First-principles data

Crystal  Space group  Method  Atomic volume [Å^3/atom]  measured
Ru3IrTe8  P2/m  r2SCAN meta-GGA  23.4  -
monoclinic TaMg6Sb2N9  C2/m  r2SCAN meta-GGA  10.6  -
rhombohedral Ba6Ca6MgC13O39  R3  r2SCAN meta-GGA  12.9  -
orthorhombic AlHf9Si4  Fmmm  r2SCAN meta-GGA  18.5  -
Ti47NiGe48  Pm  r2SCAN meta-GGA  15.9  -
orthorhombic FeAsO3  Pnma  r2SCAN+U  10.9  -
monoclinic Ag2Ge13O24  P2/m  r2SCAN meta-GGA  10.2  -
orthorhombic GaLiCs2As2  Ibam  optB86b-vdW  28.8  -
BiAlS2  P2/c  r2SCAN meta-GGA  22.1  -
triclinic RhTa2F12·2H2O  P-1  r2SCAN+rVV10  12.1  -
monoclinic Ta24AlLi6Se49  Cm  r2SCAN+D4  22.0  -
rock-salt barium oxide  -  HSE06 hybrid DFT  21.1  -
tetragonal Ni4YAs2  P42/mnm  r2SCAN meta-GGA  13.9  -
cubic Ga31HfSb32  P-43m  r2SCAN+rVV10  28.7  -
orthorhombic BeSiO3  Ibam  r2SCAN meta-GGA  10.5  -
rhombohedral Ni3Gd  R-3m  r2SCAN meta-GGA  14.3  volume = 14.70 Å³/atom (diffraction)
orthorhombic Ba2PbSi2O10S  Pnma  r2SCAN meta-GGA  15.3  volume = 15.13 Å³/atom (296 K, diffraction)
orthorhombic BeZnSe2  Pmc21  r2SCAN meta-GGA  19.9  -
Sr3TeO6  P21/c  HSE06 hybrid DFT  14.8  Sr3TeO6 (P-1): volume = 14.36 Å³/atom (296 K, diffraction)
monoclinic Co5Ba5O13F  Cc  r2SCAN+U  14.3  -
KNa3Ni8Co4O16  Cmmm  r2SCAN+U+rVV10  9.3  -
monoclinic Be2CdMg2Te5  P21  r2SCAN+rVV10  28.7  -
monoclinic Y2Cs3I9  C2/c  r2SCAN meta-GGA  48.4  Y2Cs3I9 (P63/mmc): volume = 46.51 Å³/atom (diffraction)
CaLaAlO4  Pnma  HSE06 hybrid DFT  15.0  -
triclinic BeMg20Se20S  P1  HSEsol  25.2  -
tetragonal TaMn8Si7N16  I-4  r2SCAN meta-GGA  10.8  -
Si9O17  Immm  r2SCAN meta-GGA  17.9  -
tetragonal TiSc2N3  P4/nmm  LAK  10.9  -
pyrochlore erbium titanate  -  r2SCAN+U  11.5  -
trigonal CdTa2C  P-3m1  GGA-PBEsol  15.2  -
monoclinic Ge3AsTe6  P21/m  r2SCAN+D4  29.2  -
tetragonal CdCaRb2F6  P4/nbm  r2SCAN meta-GGA  17.3  -